At the DFT (r2SCAN) level, HfAuAg4 (F-43m) shows a calculated VBM–CBM gap of 0.00 eV. At the HSE03 level, Li3Ge (Fm-3m) shows a calculated VBM–CBM gap of 0.00 eV. At the hybrid DFT (HSE06) level, In2PAs (Pm) ((100) in-plane biaxial strain of +0.5%) shows a calculated VBM–CBM gap of 0.84 eV. According to DFT (r2SCAN), Ba2N (R-3m) has a calculated VBM–CBM gap of 0.00 eV. Experiment gives it a band gap of 0 eV (metallic, no gap). At the DFT (r2SCAN) level, Cu2SnSiP4 (I-4) shows a calculated VBM–CBM gap of 0.00 eV. At the HSE03 level, Pt2Al3 (P-3m1) (+0.75% shear strain between [0001] and [1-100]) shows a calculated VBM–CBM gap of 0.00 eV. At the ωB97X level, Ba2SeH2 (I4/mmm) (uniaxial strain ∥ [100]: +0.8%) shows a calculated VBM–CBM gap of 7.60 eV. According to LDA+U, FeGaO3 (P63/mmc) (90° spiral spin structure) has a calculated VBM–CBM gap of 1.64 eV. Experimentally, FeGaO3 (orthorhombic Pna21) has a band gap of 2.2 eV (powder, 300 K, UV-vis diffuse reflectance). According to hybrid DFT (HSE06), ZnZrPd2 (P63/mmc) has a calculated VBM–CBM gap of 0.00 eV. According to DFT (PBEsol), Fe5GaCd2 (P4/mmm) (using the Fe5GaAl2 cell parameters) has a calculated VBM–CBM gap of 0.00 eV. At the DFT (PBEsol) level, Zr2PdSi2 (Immm) (at 1.5 GPa) shows a calculated VBM–CBM gap of 0.00 eV. According to DFT (r2SCAN), Ni5GeSi (P4/mmm) has a calculated VBM–CBM gap of 0.00 eV. At the DFT (LDA) level, C20H16Br4FeS8Se8 (P-1) shows a calculated VBM–CBM gap of 0.00 eV. At the LDA (VWN) level, Ca2NCl (R-3m) shows a calculated VBM–CBM gap of 2.19 eV. At the optB86b-vdW level, NbCo2Cu (I4/mmm) shows a calculated VBM–CBM gap of 0.00 eV. At the WC level, Pt5Co2Sn (I4/mmm) shows a calculated VBM–CBM gap of 0.00 eV.